DFT results

## tetragonal Ca5Se4Te in I4/m, No. 87, (001)-oriented surface, 11.9 Å slab
GGA-PBEsol results
surface formation energy: 0.39 J/m^2

## cuprite (red copper oxide), (311)-oriented surface, 6.4 Å slab
vdW-DF results
electron affinity (EA): 4.12 eV
expt.: Cu2O (Pn-3m): electron affinity 3.1 eV (approximate value)

## MgZr3Sc3Sn in Pm
SCAN+rVV10 results
ΔHf: -0.21 eV/atom

## YInO3 in P63cm, Tl substituting for In, 1 in 6
optB88-vdW results
calculated maximum bandgap in the neighbourhood of the Fermi energy: 1.929 eV
calculated energy gap between occupied and unoccupied states: 1.929 eV
expt.: undoped YInO3 (P63cm): band gap 3.8 eV (powder, diffuse reflectance edge)